At the r²SCAN+rVV10 level, Cs2TeBr6 (P-3m1) shows a pressure derivative of the average refractive index (dn/dP) of 70.44 10⁻³ per GPa, a largest stress-optical coefficient of 47.1 per TPa, a maximum acousto-optic figure of merit M_2 for longitudinal waves of 165.58 10⁻¹⁵ s³/kg and a highest value of the Brillouin figure n⁷p²/(ρv) of 1196.2 10⁻⁹ m² s/kg. At the r2SCAN level, CsLiBr2 (I-42d) shows a mass density of 3.62 g/cm^3, an energy above the convex hull of competing phases of 29 meV atom⁻¹ and a cohesive energy of the solid of 3.10 eV per atom. At the r²SCAN, of the electrons alone, at long wavelengths level, α-dilithium oxide shows a refractive index of 1.654 and a Δn of 0.000. As measured, it has a refractive index of 1.644 (cubic, at 589 nm, 298 K). At the HSE06 level, CsHgO (I4/mmm) shows a computed E_g^dir of 2.96 eV. According to r²SCAN+rVV10, HfGeSe (P4/nmm) has an E_f of -1.09 eV per atom. At the r²SCAN+rVV10 level, HgK2Te2 (I4/mmm) shows a net magnetization of 0.00 μB per atom. At the an independent-particle absorption spectrum with spin-orbit coupling (r²SCAN, with r²SCAN+rVV10's shift) level, Cu3K3P2 (Cmcm) (gap: own, wavelength: 589, thickness: 500) shows a computed absorption onset relative to the band gap with spin–orbit coupling of 0.17 eV, a SOC-included refractive index at a wavelength of 589 nm of 3.55 and a birefringence Δn at 589 nm including spin-orbit coupling of 0.957. At the PBE level, magnesium monohydride (Fm-3m) shows a computed electronic band gap of 0.00 eV. According to r2SCAN, TaCuLi2O4 (C2/c) has a V/N of 10.6 Å3/atom. According to HSE06, chalcopyrite magnesium silicon arsenide has a computed E_g^dir of 1.80 eV. Measurements on it find a band gap of 1.83 eV. According to r2SCAN, Mg2IrB2 (Immm) has a V/N of 12.1 Å3/atom. At the r2SCAN level, lithium borocarbide (P63/mmc) shows a clamped-ion permittivity ε_∞ computed with the r2SCAN functional of 10.11.